DFT results

When zinc-blende AlP [F-43m] is calculated with PW91, the νH is 0.261, the calculated Vickers hardness (empirical relation) is 7.144 GPa, the longitudinal sound velocity vl (polycrystalline) is 7.966 km/s, the S-wave velocity of the polycrystalline material is 4.530 km/s and the Debye temperature ΘD from the average sound velocity is 544.5 K. When it is measured, the Vickers hardness is 9.4 GPa (zincblende) and the Debye temperature is 687 K (300 K). When zinc-blende GaAs is calculated with PBE+rVV10L, the νH is 0.238, the calculated Vickers hardness (empirical relation) is 6.109 GPa, the longitudinal sound velocity vl (polycrystalline) is 4.793 km/s, the S-wave velocity of the polycrystalline material is 2.809 km/s and the Debye temperature ΘD from the average sound velocity is 324.1 K. Experimentally, it has a Poisson's ratio of 0.29 (sphalerite), a Knoop hardness of 750 kgf/mm² (50 g load), a longitudinal speed of sound of 5.24 km/s, a transverse speed of sound of 3.35 km/s (single crystal, 300 K, piezoelectrically active shear mode) and a Debye temperature of 344 K (cubic). We ran DFT-PBE on CsBaI₃ (cesium barium iodide) [#221] and found that its νH is 0.326, its longitudinal sound velocity vl (polycrystalline) is 2.223 km/s, its S-wave velocity of the polycrystalline material is 1.129 km/s and its Debye temperature ΘD from the average sound velocity is 94.89 K. We ran DFT-r2SCAN on beta-AlCo and found that its νH is 0.226, its longitudinal sound velocity vl (polycrystalline) is 7.720 km/s, its S-wave velocity of the polycrystalline material is 4.594 km/s and its Debye temperature ΘD from the average sound velocity is 676.4 K. In experiments on it, the Debye temperature is 630 K (calorimetric, adiabatic low-temperature calorimetry). We ran DFT (LDA) on ordered Hf₀.₂₅Zr₀.₇₅N [#221] and found that its νH is 0.254, its longitudinal sound velocity vl (polycrystalline) is 7.502 km/s, its S-wave velocity of the polycrystalline material is 4.309 km/s and its Debye temperature ΘD from the average sound velocity is 630.1 K. When B2 AlIr [Pm-3m] is calculated with DFT-PBEsol, the νH is 0.324, the longitudinal sound velocity vl (polycrystalline) is 5.278 km/s, the S-wave velocity of the polycrystalline material is 2.692 km/s and the Debye temperature ΘD from the average sound velocity is 378.5 K. We ran DFT (LDA) on ordered MgTe₀.₇₅Se₀.₂₅ [#215] and found that its νH is 0.360, its longitudinal sound velocity vl (polycrystalline) is 3.928 km/s, its S-wave velocity of the polycrystalline material is 1.836 km/s and its Debye temperature ΘD from the average sound velocity is 196.8 K. We ran DFT-r2SCAN on TiNbRu₂ intermetallic [#225] and found that its νH is 0.352, its longitudinal sound velocity vl (polycrystalline) is 6.073 km/s, its S-wave velocity of the polycrystalline material is 2.899 km/s and its Debye temperature ΘD from the average sound velocity is 392.4 K. When rock-salt HfC [Fm-3m] is calculated with MS2, the νH is 0.192, the longitudinal sound velocity vl (polycrystalline) is 6.368 km/s, the S-wave velocity of the polycrystalline material is 3.932 km/s and the Debye temperature ΘD from the average sound velocity is 559.9 K. In experiments on HfC (Fm-3m), the Poisson's ratio is 0.18 (cubic) and the Debye temperature is 553 K (from elastic constants, per gram-atom basis, average or preferred value). We ran DFT-PBEsol on PdPt3 [Pm-3m] and found that its νH is 0.378, its longitudinal sound velocity vl (polycrystalline) is 4.349 km/s, its S-wave velocity of the polycrystalline material is 1.930 km/s and its Debye temperature ΘD from the average sound velocity is 263.7 K. When Cu₂O (copper oxide) [#224] is calculated with PBE+D3(BJ), the νH is 0.479, the longitudinal sound velocity vl (polycrystalline) is 4.600 km/s, the S-wave velocity of the polycrystalline material is 0.920 km/s and the Debye temperature ΘD from the average sound velocity is 133.2 K. Experiment gives it a Poisson's ratio of 0.454 (single crystal, ultrasonic), a longitudinal speed of sound of 4.5 km/s (single crystal) and a Debye temperature of 185 K (cuprite, low-temperature limit). When ReO3-type AlF₃ is calculated with DFT-PBEsol, the νH is 0.243, the longitudinal sound velocity vl (polycrystalline) is 8.915 km/s, the S-wave velocity of the polycrystalline material is 5.191 km/s and the Debye temperature ΘD from the average sound velocity is 755.3 K. We ran DFT-PBEsol on ordered CaTe₀.₇₅Se₀.₂₅ [#221] and found that its νH is 0.239, its longitudinal sound velocity vl (polycrystalline) is 4.264 km/s, its S-wave velocity of the polycrystalline material is 2.498 km/s and its Debye temperature ΘD from the average sound velocity is 265.8 K. We ran DFT-PBE on W [Im-3m] and found that its νH is 0.291, its longitudinal sound velocity vl (polycrystalline) is 5.142 km/s, its S-wave velocity of the polycrystalline material is 2.793 km/s and its Debye temperature ΘD from the average sound velocity is 367.8 K. In the lab, W (Im-3m) shows a Poisson's ratio of 0.281 (295 K, from ultrasonic elastic constants), a longitudinal speed of sound of 5410 m/s (polycrystal, drawn), a transverse speed of sound of 2.89 km/s (polycrystal, 295 K) and a Debye temperature of 310 K (3-layer polytype, calorimetric, Debye curve fitted where Cm = half of 3R). When zinc-blende InP [#216] is calculated with DFT-PBEsol, the νH is 0.293, the calculated Vickers hardness (empirical relation) is 4.874 GPa, the longitudinal sound velocity vl (polycrystalline) is 4.800 km/s, the S-wave velocity of the polycrystalline material is 2.599 km/s and the Debye temperature ΘD from the average sound velocity is 294.0 K. Measurements on it find a Poisson's ratio of 0.369 (zincblende, single crystal, 300 K, stress and transverse strain within {111} plane, from measured elastic constants, ultrasonic wave velocities), a Knoop hardness of 4.22 GPa (cubic), a longitudinal speed of sound of 4.99 km/s, a transverse speed of sound of 3.08 km/s and a Debye temperature of 321 K (zincblende, 300 K). We ran DFT (LDA) on CdFeO2 [P4/mmm] and found that its νH is 0.342, its longitudinal sound velocity vl (polycrystalline) is 5.604 km/s, its S-wave velocity of the polycrystalline material is 2.746 km/s and its Debye temperature ΘD from the average sound velocity is 412.7 K. We ran DFT-PBEsol on ordered Hf₀.₇₅Ti₀.₂₅N [#221] and found that its νH is 0.246, its longitudinal sound velocity vl (polycrystalline) is 6.599 km/s, its S-wave velocity of the polycrystalline material is 3.832 km/s and its Debye temperature ΘD from the average sound velocity is 570.7 K. When CdS [F-43m] (on the lattice of CdSe) is calculated with DFT-PBEsol, the νH is 0.243, the longitudinal sound velocity vl (polycrystalline) is 3.706 km/s, the S-wave velocity of the polycrystalline material is 2.159 km/s and the Debye temperature ΘD from the average sound velocity is 234.6 K. As measured, unstrained CdS (P63mc) has a longitudinal speed of sound of 4.47 km/s and a transverse speed of sound of 1.8 km/s (300 K). As measured, unstrained CdS (hexagonal, P63mc) has a Poisson's ratio of 0.38 (polycrystal, 293 K). As measured, unstrained CdS (wurtzite, P63mc) has a Debye temperature of 219 K (0 K). When ZnTaO₃ (zinc tantalum oxide) [#221] is calculated with DFT-PBE, the νH is 0.354, the longitudinal sound velocity vl (polycrystalline) is 6.109 km/s, the S-wave velocity of the polycrystalline material is 2.904 km/s and the Debye temperature ΘD from the average sound velocity is 416.6 K. We ran DFT-PBE on LiGaF₄ (lithium gallium fluoride) [#215] and found that its νH is 0.351. We ran DFT-r2SCAN on diamond-cubic Ge and found that its νH is 0.199, its calculated Vickers hardness (empirical relation) is 8.323 GPa, its longitudinal sound velocity vl (polycrystalline) is 5.275 km/s, its S-wave velocity of the polycrystalline material is 3.235 km/s and its Debye temperature ΘD from the average sound velocity is 374.4 K. In the lab, it shows a Poisson's ratio of 0.278 (diamond cubic, 125 to 375 K), a Knoop hardness of 800 kgf/mm² (diamond, 298 K), a longitudinal speed of sound of 5.18 km/s (293 K), a transverse speed of sound of 3.26 km/s and a Debye temperature of 374 K (pure). When Na₃AsS₄ [#217] (keeping the Na₃PS₄ lattice) is calculated with DFT (LDA), the νH is 0.311, the longitudinal sound velocity vl (polycrystalline) is 4.447 km/s, the S-wave velocity of the polycrystalline material is 2.330 km/s and the Debye temperature ΘD from the average sound velocity is 287.2 K. We ran DFT (LDA) on Cs₃P (cesium phosphide) [#225] (under an applied pressure of 2 GPa) and found that its νH is 0.372. When L12 ScGa₃ is calculated with DFT-PBE, the νH is 0.285, the longitudinal sound velocity vl (polycrystalline) is 4.512 km/s, the S-wave velocity of the polycrystalline material is 2.475 km/s and the Debye temperature ΘD from the average sound velocity is 316.1 K.